Simulation summary

formula & space group & system & measured & functional & remark & volume [A^3/atom] \\
\hline
monoclinic Hf$_2$ZrGeO$_8$ & Pm & - & - & GGA-PBEsol & - & 11 \\
trigonal InAlNSb & P3m1 & - & - & CHGNet 0.3.0 (machine-learned potential) & - & 22 \\
trigonal GeC$_5$ & P3m1 & - & - & optB88-vdW & - & 8 \\
tetragonal ZrPbS & P4/nmm & at 0.5 GPa & - & GGA-PBE & - & 22 \\
hexagonal TaVN$_2$ & P$\bar{6}$m2 & -1% biaxial strain in the (0001) plane & - & PET-OMAD-S (machine-learned potential) & - & 9 \\
cubic lanthanum chromite & - & - & volume 11.86 Å³/atom (diffraction) & GGA-PBE & not the ground state & 12 \\
tetragonal PtFeF$_4$ & I4/mcm & - & - & PBE+U & - & 13 \\
tetragonal ordered Sn$_{0.25}$Si$_{0.25}$Ge$_{0.5}$ & P$\bar{4}$m2 & +1.5% biaxial strain in the (100) plane & - & SevenNet-l3i5 (machine-learned potential) & - & 26 \\
orthorhombic AsSbSe$_3$ & Pnma & - & - & PBE+D3(BJ) & - & 25 \\
skutterudite Co₄NaSb₁₂ & - & - & - & GGA-PBE & - & 23 \\
platinum & - & - & volume 15.08 Å³/atom (diffraction) & GFN1-xTB (tight binding) & - & 17 \\
TlInSSe & P4/mmm & - & - & GGA-PBE & - & 25 \\
tetragonal ordered Ti$_{0.5}$Zr$_{0.5}$N & P4/mmm & at 2 GPa & - & GGA-PBE & - & 11 \\
tetragonal NbRuCoAl & P4mm & +2% uniaxial strain along [001] & - & GGA-PBE & - & 14 \\
rhombohedral Pt$_3$CuAl$_4$ & R3 & - & - & GGA-PBEsol & - & 14 \\
TiBiFe2O6 & R3 & - & - & PET-OMat-S (machine-learned potential) & - & 12 \\
monoclinic GeHf$_2$N$_4$ & P2$_1$/m & at 5 GPa & - & PET-OMAD-S (machine-learned potential) & - & 14 \\
monoclinic ordered Zr$_{0.4}$Ti$_{0.6}$N & C2/m & +0.75% biaxial strain in the (001) plane & - & GGA-PBE & - & 11 \\
Co3Pd & Imm2 & -2% uniaxial strain along [100] & - & SevenNet-0 (machine-learned potential) & - & 12 \\
trigonal ordered HfSe$_{1.4}$Te$_{0.6}$ & P3m1 & - & - & PBE+D3(BJ) & - & 25 \\
γ-silicon nitride & Fd$\bar{3}$m & +0.8% biaxial strain in the (110) plane & unstrained Si3N4 (P63/m): volume 10.39 Å³/atom (200 K, diffraction) & GGA-PBEsol & - & 8 \\
Mo & Fm-3m & - & Mo (Im-3m): volume 15.59 Å³/atom (diffraction) & PBE+rVV10L & - & 16 \\
trigonal PbZnSe$_2$ & P3m1 & at 4 GPa & - & GGA-PBE & - & 28 \\
orthorhombic MnCuCoNi$_5$ & Pmmm & - & - & SevenNet-0 (machine-learned potential) & - & 11 \\
trigonal SrCa$_2$CO & P3m1 & - & - & SevenNet-l3i5 (machine-learned potential) & - & 27 \\
monoclinic ordered MgSn$_{0.5}$Ge$_{0.5}$O$_3$ & Cm & -0.8% biaxial strain in the (100) plane & - & MACE-MPA-0 (machine-learned potential) & - & 12 \\
trigonal ordered Si$_{0.5}$Sn$_{0.25}$Ge$_{0.25}$ & P31m & - & - & GFN1-xTB (tight binding) & - & 25 \\
orthorhombic Bi$_2$RuFeO$_6$ & Pmm2 & +1% biaxial strain in the (100) plane & - & rev-vdW-DF2 & doubtful & 14 \\
TiVO4 & Pmn21 & - & - & GGA-PBE & - & 10 \\
Sn3Si7 & R3m & - & - & DFT-LDA & - & 23 \\
Cu2CdSnTe4 & I-42m & - & - & GGA-PBEsol & - & 30 \\
CoAgSi2 & Pmn21 & - & - & GGA-PBE & - & 14 \\